PET-OMat-S (machine-learned potential) gives a neutral magnesium monovacancy (VMg) in MgZr2Al (space group I4/mmm) (relative to the pure elements, supercell of 32 atoms) a formation energy of 1.6 eV.
MS1 gives Rb2ZrBr5Cl (space group I4mm) (remark: doubtful) a directional harmonic mean hole mass ⟨1/mh*⟩⁻¹ of 1.356 mₑ.
HSE06 hybrid DFT predicts that Nb4VC2N3 (space group P3m1) has a density of states N(E) averaged over approximately EF ± 0.4 eV of 0.386 states/eV per atom.
DFT (PBEsol) gives a Fr2MgF4(100) slab (space group I4/mmm) (8.4 Å thick layer) a surface energy of 0.3 J m-2.
r2SCAN meta-GGA gives Ag2TeSeS (space group Cm) a calculated density of 5.941 g/cm^3, a mean distance to the closest neighbouring atom of 2.484 angstrom, an a-axis lattice constant of 16.77 angstrom, a lattice parameter b of 4.229 angstrom, a unit-cell edge length c of 7.165 angstrom and a β (conventional cell) of 92.10 °.
r2SCAN meta-GGA gives a neutral Ba interstitial in Ba4ZnAl (space group P4/mmm) (24-atom cell) a density of states N(E) averaged over approximately EF ± 0.4 eV of 0.949 states/eV per atom.
r2SCAN meta-GGA predicts that MgSc3Zn (space group Cmcm) has a cell volume per atom of 22 Å3/atom.
MACE-MPA-0 (machine-learned potential) gives a BaCa3Se4(110) slab (space group P4/mmm) (6.1 Å thick layer) a surface energy of 0.3 J m-2.
DFT-LDA gives In2Ga4P5As (space group P3m1) a computed widest gap in the density of states around EF of 0.667 eV and a computed ε(lowest unoccupied) − ε(highest occupied) of 0.667 eV.
As measured, PtO2 (P-3m1) has a band gap of 1.8 eV (nanostructure, quoted from Jin et al.). vdW-DF3-opt2 predicts that a pyrite-type platinum(IV) oxide(001) slab (4.9 Å thick layer) has a computed VBM–CBM gap of 0.0 eV.
DFT-LDA gives AgIn5 (space group P4/mmm) a density of states N(E) averaged over approximately EF ± 0.2 eV of 0.393 states/eV per atom.
PET-OMat-S (machine-learned potential) gives a neutral Ba vacancy in Ba2PI (space group R-3m) (28-atom cell, from the pure elements) a formation energy of 4.3 eV.
r2SCAN+SOC predicts that a (001) surface slab of LuSn2 (~8 Å thick) has a density of states N(E) averaged over approximately EF ± 0.2 eV of 0.474 states/eV per atom.
r2SCAN meta-GGA gives a Mn3Ni(10-10) slab (space group P63/mmc) (12.8 Å thick layer) a WF of 4.9 eV.
PET-OMat-S (machine-learned potential) predicts that a neutral barium monovacancy (VBa) in Ba2AgAuAs2 (space group P-6m2) (relative to the pure elements, supercell of 24 atoms) has a formation energy of 3.5 eV.
MACE-MPA-0 (machine-learned potential) predicts that a CoPt2Cu2(11-20) slab (space group R3m) (6.7 Å thick layer) has a surface energy of 1.8 J m-2.